First-principles data

Within r2SCAN-L, Y_Ti in L12 TiPt3 (Pm-3m) (1 out of 8) (remark: doubtful: it includes the strain energy of another functional's geometry) is found to have an energy of substitution of -0.93 eV.
Within r2SCAN meta-GGA, Sr2CaAs2O8 (R-3m) is found to have a calculated density of 4.616 g/cc, an avg. NN distance rNN of 1.854 Å, a cell parameter a of 5.567 Å, a unit-cell edge length c of 19.83 Å and an average bond length from As to its 4 closest atoms of 1.696 Å.
Within r2SCAN meta-GGA, the (11-20) surface of Mg2Au4AgAl (R-3m) (6.8 Å film) is found to have a surface energy per unit area of 0.93 J m⁻².
Within GGA-PBEsol, BaCuBi (P-6m2) (remark: without LO-TO splitting) is found to have a highest optical phonon frequency at Γ of 158 cm^-1.
Within MACE-MPA-0 (machine-learned potential), PtPd5Ag4 (P4/mmm) is found to have a shear modulus (VRH average) of 42.85 GPa, a modulus of elasticity (Hill average) of 115.0 GPa, a c11 of 195.5 GPa, a c12 of 57.58 GPa, a c13 of 108.0 GPa and a c33 of 153.7 GPa.
Within r2SCAN meta-GGA, LaWN2 (C2/m) is found to have a calculated band-gap energy of 0.00 eV.
Ge4SeTe3 (Cm) was studied in r2SCAN meta-GGA, where its cell parameter a equals 12.02 Å, its cell parameter along the b axis equals 8.233 Å and its unit-cell edge length c equals 4.371 Å.
the YbAgBi (10-10) surface (P63mc) (film 8.3 angstroms in thickness) was studied in r2SCAN meta-GGA (remark: doubtful: the average over energy may be far from the value at the Fermi level itself, and can even change the other way), where its density of states within about 0.2 eV of the Fermi energy equals 3.849 states/eV per atom.
Within PET-OMat-S (machine-learned potential), RhIn3 (Pnma) is found to have a volume per atom of 21.4 Å³/atom.
I_Br in Cs2OsCl5Br (I4mm) (1 out of 4) was studied in r2SCAN meta-GGA, where its energy of substitution equals 0.46 eV.
NiAu4Ag (P4/mmm) was studied in MACE-MPA-0 (machine-learned potential), where its volume per atom equals 16.8 Å³/atom.
Al_Ge in Co2Ge (P4/nmm) (1 out of 8) was studied in GGA-PBEsol, where its density of states within about 0.4 eV of the Fermi energy equals 1.101 states/eV per atom, its degree of spin polarisation around EF equals -58.71 %, its net spin magnetisation per cell equals 15.17 μ_B and its maximum spin magnetic moment on a single atom equals 1.061 μ_B.
Sb_Zn in Cu2ZnSiSe4 (Pmn21) (1 out of 4) was studied in r2SCAN meta-GGA, where its net spin magnetisation per cell equals 1 μ_B and its maximum spin magnetic moment on a single atom equals 0.334 μ_B.
N_O (next to 2 Cd and 2 Sn) in MgCd2Sn3O6 (P1) (1 out of 12) was studied in r2SCAN+D3(BJ), where its net spin magnetisation per cell equals 1 μ_B and its maximum spin magnetic moment on a single atom equals 0.362 μ_B.
Within GGA-PBEsol, Li_Ga in Ga2S2Te (I41md) (1 out of 12) is found to have a calculated largest spacing between adjacent energy levels near the Fermi level of 0.830 eV and a calculated electronic gap between occupied and empty levels of 0.830 eV.
Within HSEsol, the (100) surface of Ag2CuInS4 (I-4) (8.4 Å film) is found to have a density of states within about 0.2 eV of the Fermi energy of 0.271 states/eV per atom.
Within rev-vdW-DF2, the La3W2N6 (101) surface (I4/mmm) (film 7.8 angstroms in thickness) is found to have an electron work function of 3.15 eV.
Zn_Ga in Nb2GaN (P63/mmc) (25% Zn-doped) was studied in optB86b-vdW, where its density of states within about 0.4 eV of the Fermi energy equals 0.503 states/eV per atom.
the In3Sn (100) surface (I4/mmm) (film 9.4 angstroms in thickness) was studied in GGA-PBEsol, where its electron work function equals 4.04 eV.
Y_Hf in HfTa3C2 (P-3m1) (1 out of 6) was studied in r2SCAN-L, where its density of states within about 0.4 eV of the Fermi energy equals 0.526 states/eV per atom.
V_Ag^{×} (site 4 of 5) in Ag12InSn3 (P4/mmm) (32-atom simulation cell, with respect to the elemental phases) was studied in r2SCAN+SOC (remark: doubtful: it includes the strain energy of another functional's geometry), where its defect formation energy equals 0.48 eV.
the Pb3SSe2 (010) surface (P21/m) (film 4.3 angstroms in thickness) was studied in HSE06 hybrid DFT, where its calculated band-gap energy equals 2.24 eV.
In experiments on SrTiO3 (Pm-3m), the band gap is 3.2 eV (298 K). Within HSE06 hybrid DFT, SrTiO3 (P21/m) is found to have a calculated band-gap energy of 5.84 eV.
Within r2SCAN meta-GGA, HfRuPtSi2 (I-4m2) is found to have a volume per atom of 15.4 Å³/atom.
Within GGA-PBEsol, RhIr2Te6 (C2/m) is found to have a volume per atom of 23.5 Å³/atom.
In experiments on BaAl2Ge2 (I4/mmm), the volume is 23.56 Å³/atom (diffraction). Within optB88-vdW, BaAl2Ge2 (Fmmm) is found to have a volume per atom of 23.9 Å³/atom.
Within r2SCAN meta-GGA, a neutral Ir vacancy (next to 12 Ir) in Ir7Zn (Fm-3m) (32-atom cell, Zn-rich) (remark: doubtful) is found to have a defect formation energy of 2.85 eV.
A neutral O vacancy (site 2 of 4) in Na4TiO4 (P-1) (36-atom cell, from the pure elements) was studied in r2SCAN meta-GGA, where its defect formation energy equals 6.05 eV.
Hg_In in InGa2AlP4 (Pm) (1 out of 4) was studied in HSE06 hybrid DFT, where its energy of substitution equals 1.91 eV.
Within HSE06 hybrid DFT, In_Zn in MgZn2S3 (Cm) (1 out of 10) is found to have a calculated largest spacing between adjacent energy levels near the Fermi level of 2.252 eV, a calculated electronic gap between occupied and empty levels of 0.486 eV, a net spin magnetisation per cell of 1 μ_B and a maximum spin magnetic moment on a single atom of 0.278 μ_B.
the ordered Rb0.5K0.5Cl (110) surface (Fm-3m) (film 5.4 angstroms in thickness) was studied in HSE06 hybrid DFT, where its valence band maximum below the vacuum level equals 6.43 eV.
the HfPtGe (001) surface (Pnma) (film 11.5 angstroms in thickness) was studied in r2SCAN meta-GGA, where its avg. NN distance rNN equals 2.607 Å, its height difference between the highest and lowest nuclei in the film equals 10.15 Å and its smallest interatomic separation equals 2.502 Å.